double perovskite Cs2NaFeCl6: calculated and measured properties

### Highest zone-center phonon (calculated without LO-TO splitting)
| source | value | notes |
|---|---|---|
| experiment | 299.7 cm⁻¹ | single crystal, 110 K, polarised Raman scattering |
| revPBE+D3 | 275 cm⁻¹ | calculated |
| vdW-DF-cx | 284 cm⁻¹ | calculated |
| MS2 | 284 cm⁻¹ | calculated |
| r2SCAN | 287 cm⁻¹ | calculated |
| r2SCAN+D3 | 293 cm⁻¹ | calculated |
| r2SCAN+U+rVV10, harmonic | 297 cm⁻¹ | calculated |
| optB86b-vdW | 283 cm⁻¹ | calculated |
| PBE | 266 cm⁻¹ | calculated |
| LDA | 300 cm⁻¹ | calculated |
| PBE+U | 268 cm⁻¹ | calculated |
| rVV10 | 282 cm⁻¹ | calculated |
| r2SCAN+D4 | 291 cm⁻¹ | calculated |
| BEEF-vdW | 259 cm⁻¹ | calculated |
| PBEsol | 284 cm⁻¹ | calculated |